| Crystal | Space group | Case | Method | Remark | Result | lab value |
|---|---|---|---|---|---|---|
| O₂Sb | Pna2₁, #33 | - | PBE0 | - | lattice parameter a 5.456 Å; lattice constant b 4.837 Å; unit cell dimension c 11.828 Å | a = 5.444, b = 4.809, c = 11.769 Å (cervantite (orthorhombic), 300 K, powder XRD full-profile refinement, on the paper's own axes) |
| layered LiVO2 | R-3m | - | DFT (r2SCAN) | - | longitudinal sound speed 7.66 km s⁻¹; transverse sound velocity 4.50 km s⁻¹; θD 714 K | - |
| beta-BMn | - | - | vdW-DF3-opt2 | - | lattice parameter a 5.409 Å; lattice constant b 2.969 Å; unit cell dimension c 4.091 Å | a = 5.58, b = 2.98, c = 4.15 Å (room-temperature XRD, on the paper's own axes) |
| β-MnS | F4̄3m, #216 | - | optB88-vdW | - | lattice parameter a 5.464 Å | a = 5.6 Å (sphalerite, 298 K) |
| rocksalt CaSe | Fm3̄m, #225 | - | r²SCANh | - | formation energy per atom -2.37 eV per atom | formation enthalpy = -368.2 kJ/mol, or -1.908 eV/atom (single crystal, 298 K) |
| hedenbergite (CaFeO₆Si₂) | - | - | PBE+D3 | - | formation energy per atom -2.56 eV per atom | formation enthalpy = -2840 kJ/mol (298.15 K, critical compilation of experimental data) |
| FeOCl | Pmmn | - | vdW-DF-cx | - | m_spin(Fe) 3.36 μB | - |
| tellurobismuthite (Bi₂Te₃) | - | - | BLYP | it relaxed far from the starting structure | high-frequency dielectric constant ε∞ 11.9 | electronic permittivity = 85 (in the basal plane) |
| NiO₄S | Cmcm, #63 | - | hybrid DFT (HSE06) | - | volume 10.8 Å³/atom | volume = 10.68 Å³/atom (diffraction) |
| Cu | - | - | RPBE | - | longitudinal sound speed 4.69 km s⁻¹; transverse sound velocity 2.35 km s⁻¹; θD 333 K | longitudinal speed of sound = 4700 m/s (mean value), transverse speed of sound = 2325 m/s (293 K), Debye temperature = 315 K (fcc, 298 K) |
| KCu4AsS4 | P21 | on the r2SCAN structure | hybrid DFT (HSE06) | - | computed band gap 2.27 eV | - |
| witherite (BaCO3) | Pnma | - | DFT-PBEsol | - | computed Eg^dir 4.42 eV | - |
| B₄Re | P6₃/mmc, #194 | - | hybrid DFT (HSE06) | - | formation energy per atom -0.22 eV per atom | - |
| Cs₂Ge₃S₈Zn | P2₁/c, #14 | - | optB86b-vdW | it relaxed far from the starting structure | lattice parameter a 7.263 Å; lattice constant b 17.014 Å; unit cell dimension c 14.928 Å; angle between the a and c axes 124.91 deg | - |
| Na2ZnGe2Se6 | I4/mcm | - | DFT-PBEsol | - | lattice parameter a 7.734 Å; unit cell dimension c 18.620 Å | a = 7.757, c = 18.734 Å (293 K, diffraction) |
| TbMnO3 | Pnma | - | r²SCAN0 | - | volume 11.2 Å³/atom | volume = 11.43 Å³/atom (diffraction) |
| OU | Fm3̄m, #225 | - | r²SCAN, corrected for spin-orbit coupling | - | formation energy per atom -2.56 eV per atom | - |
| SbAs | R3m | - | AM05 | - | volume 25.1 Å³/atom | SbAs (R-3m): volume = 25.35 Å³/atom (diffraction) |
| perovskite EuMnO₃ | - | - | rVV10 | - | lattice parameter a 5.478 Å; lattice constant b 7.704 Å; unit cell dimension c 5.448 Å | a = 5.866, b = 7.448, c = 5.34 Å (diffraction, on the paper's own axes) |
| As₂In₂Sr | P6₃/mmc, #194 | - | optB88-vdW | - | lattice parameter a 4.288 Å; unit cell dimension c 18.197 Å | a = 4.222, c = 18.11 Å (hexagonal EuIn2P2 type, single crystal, 200 K, single-crystal X-ray diffraction) |
| tetragonal zircon BiO₄V | - | - | DFT-PBEsol | - | lattice parameter a 7.303 Å; unit cell dimension c 6.405 Å | a = 7.303 Å (dreyerite, zircon type, single crystal, X-ray diffraction) |
| gamma′-Fe₄N | - | - | r²SCAN+D3 | - | magnetization M 2.17 μB per atom | saturation moment per atom = 1.78 μB (cubic, low temperature) |
| AlC₃Ta₄ MAX phase | - | - | optB86b-vdW | - | orientation-averaged shear modulus G 152 GPa; orientation-averaged Young's modulus 377 GPa; isotropic Poisson ratio ν 0.244; single-crystal elastic constant C11 464 GPa; single-crystal elastic constant C12 137 GPa; single-crystal elastic constant C13 146 GPa | shear modulus = 132 GPa (β, 413 MAX phase), Young's modulus = 324 GPa, Poisson's ratio = 0.23 (β) |
| rocksalt EuTe | Fm3̄m, #225 | - | r²SCAN+rVV10 | - | cohesive energy E_coh 4.42 eV per atom | - |
| alpha-NiS | P6₃/mmc, #194 | - | hybrid DFT (HSE06) | - | formation energy per atom -0.79 eV per atom | formation enthalpy = -92.8 kJ/mol (NiAs type, 298 K) |
| chalcopyrite AlCuS₂ | I4̄2d, #122 | - | r²SCAN+D4 | - | computed Eg^dir 2.27 eV | band gap = 3.6 eV (chalcopyrite) |
| layered CoLiO₂ | R3̄m, #166 | - | PBE0 | the highest of several in any direction | zone-centre longitudinal optic mode frequency 740 1/cm | - |
| Nb₂S₁₁Tl₄ | P1̄, #2 | - | BLYP | it relaxed far from the starting structure | formation energy per atom -0.62 eV per atom | - |
| chalcopyrite CuInSe₂ | - | - | PBE+D3 | - | volume 24.4 Å³/atom | volume = 24.29 Å³/atom (diffraction) |
| full-Heusler MnPd₂Sn | - | - | DFT (r2SCAN) | - | formation energy per atom -0.53 eV per atom | - |
| INa | Fm3̄m, #225 | - | PBE+D3 | - | bulk elastic modulus 19 GPa | bulk modulus = 17.9 GPa (4.2 K) |
| green phase BaCuGd₂O₅ | - | - | B3LYP | - | m_spin(Gd) 6.88 μB; m_spin(Cu) 0.67 μB | - |